Within TM, GaKRbF5 (space group Pmmm, No. 47) is found to have an E_form of -2.87 eV atom⁻¹.

Within r²SCAN+D3(BJ), GaNbO4 (space group F-43m) is found to have a min. optical phonon freq. at Γ (imag. as negative) of -30.13 cm⁻¹, an average high-frequency dielectric constant of 2.350, a n∞ (orientational average) of 1.533 and a refractive index difference ne − no of 0.000.

Within r²SCAN+rVV10, TiWSe3Te (space group P3m1, No. 156) is found to have a min. optical phonon freq. at Γ (imag. as negative) of 13.92 cm⁻¹.

Within PBEsol, Cs2Bi2O5 (space group P1) (remark: without LO-TO splitting) is found to have a highest-frequency Γ mode without LO–TO splitting of 548 cm⁻¹.

Within r²SCAN+D3(BJ)-ATM, ZrSnBr8 (space group P2) (remark: doubtful) is found to have a harmonic mean of the directional hole effective masses of 1.531 m0.

Hf4AgCu (space group P4/mmm) was studied in SevenNet-0 (machine-learned potential) (remark: without LO-TO splitting), where its highest-frequency Γ mode without LO–TO splitting equals 149 cm⁻¹.

cubic TiSrO3 (+3.38% shear, axes [110] and [001]) was studied in RS-DDH, where its theoretical minimum vertical band gap equals 3.691 eV. In experiments on unstrained TiSrO3 (cubic perovskite, Pm-3m), the smallest direct gap is 3.77 eV (single crystal, 300 K, spectroscopic ellipsometry).

Within HSE06+D3(BJ), β-AuSe (space group C2/m) (+1.5% uniaxial strain along [001], other dimensions held) (remark: without LO-TO splitting) is found to have a highest-frequency Γ mode without LO–TO splitting of 237 cm⁻¹.

HgLi2SiSe4 (space group I-42m, No. 121) was studied in r2SCAN, where its average high-frequency dielectric constant equals 6.125 and its n∞ (orientational average) equals 2.475.

Within GLLB-SC, Sn2PbSrO6 (space group R3, No. 146) (ε_[0001] = -1.6%, uniaxial) is found to have a theoretical minimum vertical band gap of 4.464 eV.

Ca2RbCsAs2 (space group P4mm, No. 99) was studied in r2SCAN, where its static dielectric constant equals 11.5.

InGaS2Te (space group Cc) was studied in r²SCAN+D3(BJ) (remark: doubtful: it includes the strain energy of another functional's geometry), where its E_form equals -0.71 eV atom⁻¹.

Sc2SbBi (space group P63/mmc, No. 194) was studied in PBEsol, where its average volume per atom equals 25.5 A^3/atom.

Sr6N2BiSb (space group Fm-3m, No. 225) was studied in HSE06 (remark: doubtful: it includes the strain energy of another functional's geometry), where its alloy formation enthalpy from the Pm-3m parent compounds Sr3NBi and Sr3NSb equals 0.775 meV/atom.

Within PBEsol, Ag2ZnSiS4 (space group Pmn21, No. 31) (remark: without LO-TO splitting) is found to have a highest-frequency Γ mode without LO–TO splitting of 519 cm⁻¹.

Within r2SCAN, wurtzite MgSe (space group P63mc, No. 186) (ε_biax = +1.5% in the (11-20) plane) is found to have a (11-20) out-of-plane strain of -1.417 %.

Within MS1, Ca3BeN2O (space group P4/mmm) is found to have an average volume per atom of 14.6 A^3/atom.

SnPbAg2S2Se2 (space group C2, No. 5) was studied in HSE06, where its average volume per atom equals 26.9 A^3/atom.

HfTiAl2 (space group P4/mmm) was studied in optB88-vdW, where its density of states within about 0.2 eV of the Fermi energy equals 0.795 states/eV per atom, its Fermi velocity averaged over the Fermi surface equals 4.196 10⁵ m/s, its polycrystalline shear modulus in the Voigt-Reuss-Hill approximation equals 63.12 GPa, its Hill Young's modulus EH equals 158.8 GPa, its elastic constant C11 equals 165.3 GPa and its elastic constant C12 equals 85.31 GPa.

Within PBEsol, InAlBSb3 (space group Pmn21) is found to have an incompressibility of 57 GPa.

Within PBEsol, Ga2Li2SeTe3 (space group C2, No. 5) is found to have an average volume per atom of 27.6 A^3/atom.

Within r2SCAN, tetragonal rutile SnO2 (ε_[001] = -1%, uniaxial) is found to have an average volume per atom of 12.1 A^3/atom. When unstrained SnO2 (P42/mnm) is measured, the volume is 11.92 Å³/atom (diffraction).

Within HSE12, TaScMg (space group P3m1, No. 156) is found to have a θD from elastic constants of 307.4 K.

Bi2Ca2RbCs (space group P4mm, No. 99) was studied in MACE-MPA-0 (machine-learned potential), where its average volume per atom equals 43.7 A^3/atom.

Within r2SCAN, KRbCs2Cl3F (space group Pm, No. 6) is found to have an average volume per atom of 35.1 A^3/atom.

Within LDA, CoMn2Si (space group F-43m, No. 216) (at the lattice parameters of Mn2RuSi) (remark: doubtful: a control may not isolate what it is meant to, or may not be quite as described) is found to have a density of states within about 0.2 eV of the Fermi energy of 0.850 states/eV per atom, a Fermi velocity averaged over the Fermi surface of 1.256 10⁵ m/s, an electron spin polarization in an energy window around EF of 93.36 % and a maximum local spin moment of 2.651 μ_B.

Within PBEsol, WFeV2 (space group P4/mmm, No. 123) is found to have an average volume per atom of 12.8 A^3/atom.

Within LDA, In5Ba (space group P6/mmm, No. 191) is found to have an E_form of -0.32 eV atom⁻¹.

VWSe2Te2 (space group P3m1) was studied in SCAN, where its maximum local spin moment equals 1.174 μ_B.

Within BEEF-vdW, BeSnSe2 (space group P63mc, No. 186) is found to have an average volume per atom of 24.8 A^3/atom.

Within PET-OMat-S (machine-learned potential), MoTiSi2C4 (space group P3m1, No. 156) (remark: without LO-TO splitting) is found to have a highest-frequency Γ mode without LO–TO splitting of 759 cm⁻¹.

Al4GaSbAs4 (space group Imm2, No. 44) (at 6 gigapascals) was studied in PBEsol (remark: doubtful), where its average high-frequency dielectric constant equals 10.33 and its n∞ (orientational average) equals 3.215.